Calculated properties

InSr2PO6 (space group Fm-3m, No. 225) by DFT (LDA) (remark: without LO-TO splitting) → highest optical phonon frequency at Γ 856 cm⁻¹
Al2SeS (space group P-6m2, No. 187) by PBE+D3 → K_0 35 GPa
C15 MgZn2 (space group Fd-3m) by DFT-PBE (remark: without LO-TO splitting) → highest optical phonon frequency at Γ 264 cm⁻¹
Hf3TiC4 (space group Cmmm) by DFT-PBE → average DOS within approximately ±0.2 eV of the Fermi level 0.143 states/eV per atom
FeScO3 (space group R32), on the lattice of FeAlO3 by DFT-r2SCAN → largest on-site spin moment 3.806 μ_B [measured: unstrained FeScO3 (R3c): ordered moment = 3.71 μB (for Fe, 5 K, neutron powder diffraction)]
VTaC2 (space group P4/mmm, No. 123) by DFT-PBE → θ_D from elastic constants 680.0 K
NbLaBa2O6 (space group C2/m, No. 12), +1.5% uniaxial strain along [001] by HSE06@PBE → computed band gap E_g 4.95 eV
h-scandium nitride (space group P63/mmc, No. 194) by DFT (LDA) → K_0 182 GPa [measured: ScN (Fm-3m): bulk modulus = 221 GPa (powder, synchrotron XRD in a diamond anvil cell to 53.9 GPa)]
GaIn3Te2Se2, 2D sheet, +1% uniaxial strain in its plane, at right angles to a shortest lattice vector by PET-OMAD-S (machine-learned potential) → strain energy E_s 0.466 meV atom⁻¹, uniaxial stress (tension positive) 0.413 N/m
Mg3Cu5 (space group C222), +1% uniaxial strain along [001] by EAM (force field) → strain energy E_s 0.210 meV atom⁻¹, tension-positive uniaxial stress 0.388 GPa
gallium antimonide, +0.75% biaxial strain in the (110) plane by DFT-PBE → density ρ 5.243 g cm⁻³, mean NN distance 2.696 Å, shortest Ga–X distance (X in the first shell) 2.696 Å, maximum distance from Ga to its first-shell neighbors 2.705 Å, lattice strain perpendicular to the (110) planes -0.419 % [measured: unstrained GaSb (zincblende, F-43m): density = 5.614 g/cm³]
AlY2N3 (space group C2/m, No. 12) by DFT-r2SCAN → cell parameter a 10.47 Å, lattice parameter b 4.735 Å, unit cell dimension c 6.621 Å, density ρ 5.251 g cm⁻³, mean NN distance 2.174 Å, conventional unit-cell parameter β 108.0 °